Simulation summary

Formula	Symmetry	System	Theory	Remark	Result	experiment
CsCl-type YZn	-	-	LDA	without LO-TO splitting	highest zone-center phonon frequency 151 cm-1	-
CoRhRu$_{2}$	Pmm2	+2% biaxial strain in the (001) plane	PBEsol	doubtful	energy relative to the unstrained cell 18.04 meV/atom	-
KSn2Cl5	I4/mcm	at 1 GPa	HSE06	-	calculated band gap 3.81 eV	-
antifluorite Na2S	Fm-3m	+1.6% biaxial strain in the (001) plane	HSE06@PBE	-	calculated smallest direct gap 3.275 eV	-
RuSi2	Fm-3m	-	r²SCAN	-	volume 15.0 Å³/atom	-
CsCl-type RuSc	-	-2.4% uniaxial strain along [001]	PBE	-	volume 16.3 Å³/atom	unstrained RuSc (Pm-3m): volume = 16.43 Å³/atom (diffraction)
marcasite-type OsP$_{2}$	-	-1% uniaxial strain along [100]	r²SCAN	without LO-TO splitting	highest zone-center phonon frequency 541 cm-1	-
CdLi$_{2}$P$_{2}$Zn	P$\bar{4}$m2	-1% uniaxial strain along [100]	PBE	-	lowest optical phonon at the zone centre (negative if imaginary) 85.73 cm⁻¹	-
AlInO$_{3}$	Imma	-1% biaxial strain in the (010) plane	PBE	-	volume 10.2 Å³/atom	-
tetragonal Cl$_{6}$K$_{2}$Sn	-	+3.6% biaxial strain in the (001) plane	PBE+D3(BJ)	-	calculated smallest direct gap 2.661 eV	-
C$_{4}$Si$_{5}$Sn	R3m	-	GFN1-xTB (tight binding)	-	volume 13.1 Å³/atom	-
Ga4TeSeS2	Cm	-	MACE-MPA-0 (machine-learned potential)	-	energy relative to the Fmm2 order -2.121 meV/atom	-
GeO$_{4}$Si	Cmmm	at 6 GPa	rigid-ion Morse (force field)	-	volume 8.7 Å³/atom	-
CdAl2GeO6	R3	+0.75% shear strain between [1-100] and [11-20]	PET-MAD-S 1.6+D3(BJ) (machine-learned potential)	-	energy relative to the unstrained cell 0.204 meV/atom; shear stress 0.908 GPa	-
HfPtSi	Pnma	-	PBE	-	density 13.62 g/cm³; mean distance to the nearest neighbour 2.574 Å; lattice constant a 6.601 Å; lattice constant b 3.911 Å; lattice constant c 7.586 Å; mean distance from the Pt site to its 6 nearest neighbours 2.648 Å	a = 6.549, b = 3.883, c = 7.506 Å (powder XRD, on the paper's own axes)
In2GaSeS3	P3m1	at 3 GPa	LDA	-	density of states within about 0.2 eV of the Fermi level 0.438 states/eV per atom	-